We ran PET-MAD-S 1.6 (machine-learned potential) on Sc2Cl3Br3 [Pm] and found that its softest optical mode frequency at q = 0 (negative if unstable) is 43.84 cm-1.
Experiment gives Lu2O3 (Ia-3) a highest zone-centre phonon of 612 cm⁻¹ (Raman). We ran PBE on A-type Lu2O3 [P-3m1] (remark: without LO-TO splitting) and found that its highest-frequency Γ mode without LO–TO splitting is 522 cm-1.
As measured, unstrained TlInS2 (layered, C2/c) has a band gap of 2.28 eV (fundamental absorption edge). When TlInS2-III [P63/mmc] (+2% equibiaxial strain in (11-20)) is calculated with B3LYP, the calculated energy gap is 1.3 eV.
When Ag2KVF6 [Fm-3m] is calculated with PBEsol, the mass density is 4.356 g/cc, the average nearest-neighbor distance ⟨d_NN⟩ is 2.170 Å, the lattice parameter a is 8.618 Å and the average of the 12 shortest interatomic distances from the Ag site is 3.059 Å.
We ran PBE on PbCdSSe [P63mc] (-2.25% uniaxial strain along [0001]) and found that its atomic volume is 29 Å³ per atom.
We ran PBE on CdCoTe2 [P-4m2] (on the lattice of CdMnTe2) and found that its magnetic moment is 0.0 μ_B/atom.
When a two-dimensional (2D) nanosheet of Sc4Se3Te3 is calculated with PET-OMAD-S (machine-learned potential), the formation energy is -1.4 eV/atom.
When IrCo3GeSi3 [Pm] is calculated with PBEsol, the DOS within ~0.2 eV of E_F is 0.456 states/eV per atom, the spin polarization P close to the Fermi level is -22.24 % and the max. atomic spin moment m_s is 0.321 μB.
We ran r2SCAN+D3(BJ) on BaCaZr2O6 [P4/mmm] and found that its atomic volume is 14 Å³ per atom.
We ran SevenNet-0 (machine-learned potential) on KScTi2O6 [Amm2] and found that its softest optical mode frequency at q = 0 (negative if unstable) is -94.88 cm-1.
When TiNb6N7 [R-3m] is calculated with PBEsol, the atomic volume is 10 Å³ per atom.
We ran WC on SnSi4C2Ge3 [Cm] (under uniaxial strain of +1% in the [001] direction) and found that its DOS within ~0.2 eV of E_F is 0.123 states/eV per atom.
In the lab, CaGaGeH (P3m1) shows a = 4.151, c = 4.8 Å (diffraction). When CaGaGeH [P3m1] is calculated with PBE (remark: doubtful), the c-axis length is 4.816 Å and the average nearest-neighbor distance ⟨d_NN⟩ is 2.125 Å.
We ran WC on Sc2BiAlO6 [R3] (under uniaxial strain of +1% in the [0001] direction) and found that its atomic volume is 12 Å³ per atom.
We ran PBE on TaNb5N6 [Pmm2] (under uniaxial strain of +2% in the [100] direction, other dimensions fixed) and found that its average nearest-neighbor distance ⟨d_NN⟩ is 2.234 Å, its shortest Ta–X distance (X in the first shell) is 2.225 Å and its maximum first-shell Ta–neighbour separation r_max is 2.246 Å.
We ran CHGNet 0.3.0 (machine-learned potential) on Mg2CrSO8 [Amm2] and found that its softest optical mode frequency at q = 0 (negative if unstable) is 110.0 cm-1.